formula & symmetry & case & observed & theory & remark & result \\
\hline
CoO$_{9}$S$_{3}$Sr$_{2}$ & P$\bar{1}$ & - & - & r2SCAN+U & - & ΔE$_{f}$ -2.06 eV atom⁻¹ \\
ordered Mg$_{0.75}$Hg$_{0.25}$Se & I$\bar{4}$2m & - & - & r2SCAN+rVV10 & - & V/N 26.7 Å^3/atom \\
CrLi$_{3}$O$_{8}$V$_{4}$ & C2/m & - & - & r2SCAN+U & - & V/N 9.1 Å^3/atom \\
VSiO3 & C2/c & - & - & r2SCAN+U & without scattering by spins & lattice thermal conductivity along the a axis at 300 K from the Boltzmann transport equation with r2SCAN+U 18.20 W/m·K; r2SCAN+U phonon thermal conductivity in the b direction at 300 K from the Boltzmann transport equation 16.81 W/m·K; r²SCAN+U Boltzmann transport lattice thermal conductivity κ$_{lat}$ along [001] at 300 K 23.84 W/m·K; r2SCAN+U Boltzmann-transport lattice thermal conductivity κ$_{l}$ along the highest-κ direction at 300 K 25.97 W/m·K; directionally averaged isotopically pure lattice thermal conductivity κ$_{lat}$ at 300 K from the Boltzmann transport equation with r²SCAN+U 20.05 W/m·K \\
AsSiTa & P4/nmm & - & volume = 16.03 Å³/atom (diffraction) & r2SCAN & - & V/N 16.1 Å^3/atom \\
As$_{4}$Be$_{2}$GeSn & I$\bar{4}$ & - & - & r2SCAN & - & V/N 21.0 Å^3/atom \\
NbSi$_{4}$V & P2 & - & - & phonons alone in r2SCAN, at 300 K & - & conduction-electron mean free path at 300 K calculated with r2SCAN plus any correction for spin-orbit interaction 6.3 nm; resistivity due to phonon scattering at 300 K, calculated with the r2SCAN functional and any correction for spin-orbit interaction 42.83 uOhm cm \\
O$_{4}$VZn$_{2}$ & Imma & - & O4VZn2 (Fd-3m): density = 5200 kg/m³, or 5.2 g/cm³ & r2SCAN+rVV10 & - & mass density 5.58 g/cm^3; formation energy ΔE$_{cp}$ relative to the most competing phases 19 meV per atom; E$_{coh}$ 4.90 eV atom⁻¹ \\
(1 0 3)-oriented AsFSrZn surface & P4/nmm & - & - & r2SCAN & - & surface energy σ 0.71 J m⁻² \\
CaIn2O4 & Fd-3m & - & - & phonons at Γ and the response to a field (r2SCAN) & - & DC dielectric constant specified in the AMSET settings 9.3; effective POP energy 68 meV \\
CuNbZr & P4/nmm & - & - & r2SCAN, from the optical spectrum & - & Drude plasma frequency 5.05 eV \\
Na$_{3}$Sn$_{5}$ & I4/mmm & - & - & r2SCAN & - & bulk modulus 38 GPa \\
CoF2 & P42/mnm & temperature: 300 & - & HSE06 & without scattering by spins & phonon thermal conductivity in the direction of highest conductivity at 300 K from HSE06 Boltzmann transport calculations 13.87 W/m·K; Tr(κ$_{L}$)/3 of the isotope-pure crystal at 300 K from the phonon Boltzmann equation with HSE06 10.16 W/m·K; HSE06 lattice thermal conductivity in the a direction at 300 K from the phonon BTE 8.30 W/m·K; κ$_{lat}$ along the b axis at 300 K from the phonon Boltzmann equation in HSE06 8.30 W/m·K; lattice thermal cond. κ$_{latt}$ ∥ c (T = 300 K, HSE06, Boltzmann eq.) 13.87 W/m·K \\
O$_{24}$Ti$_{7}$Zr$_{5}$ & Pc & - & - & r2SCANh & - & calculated electronic band gap 4.53 eV \\
Ba$_{3}$GaN$_{3}$ & P6$_{3}$/m & - & - & r2SCAN & - & electronic contribution to the dielectric constant from r2SCAN 6.81 \\
Sc3GaO6 & R-3 & - & - & r2SCANh, of the electrons alone, at long wavelengths & - & optical anisotropy Δn 0.016; refractive index 1.993 \\
CuMo2O7 & P2/c & - & - & HSE06, on the structure from r2SCAN+U, of the electrons alone, at long wavelengths & - & optical anisotropy Δn 0.135; refractive index 1.900 \\
Cd$_{3}$Tm$_{5}$ & P4/mmm & - & - & r2SCAN & - & mass density 9.29 g/cm^3; formation energy ΔE$_{cp}$ relative to the most competing phases 32 meV per atom; density of states at the Fermi energy 0.66 per eV per atom \\
CuEuGdO$_{4}$ & I4mm & - & - & r2SCAN+U & - & G 70 GPa; elastic modulus (E) 183 GPa \\
(0 0 1)-oriented Al$_{2}$Ge$_{2}$Sr$_{3}$ surface & Immm & - & - & r2SCAN & - & surface energy σ 0.44 J m⁻² \\
Ag$_{2}$O$_{2}$Pd & Immm & - & - & AMSET without the carriers' screening of phonons (r2SCAN's bands fitted to HSE06's, with spin-orbit coupling) & - & polar optical phonon (POP) fraction of intrinsic hole scattering at 600 K 94 %; AMSET p-type PF_best/PF_worst at 600 K and the optimal doping for the best axis 4.6; p-type PF_max (AMSET, best axis, 600 K) 19.7 μW/(cm K²); AMSET electrical conductivity at 600 K for a hole concentration of 10¹⁹ cm⁻³ 13 S/cm; hole mobility at p = 10¹⁹ cm⁻³ and 600 K (AMSET) 8 cm2/V·s \\
Mo$_{3}$O$_{12}$Sb$_{2}$ & P2$_{1}$/c & - & - & HSE06 & - & ΔE$_{f}$ -1.70 eV atom⁻¹ \\
NbPt$_{6}$Zr & P4/mmm & - & - & PBEsol & - & ΔE$_{f}$ -0.79 eV atom⁻¹ \\
AlTe & P6$_{3}$/mmc & - & - & r2SCAN+rVV10 & - & calculated direct gap E$_{g}$^dir 2.13 eV \\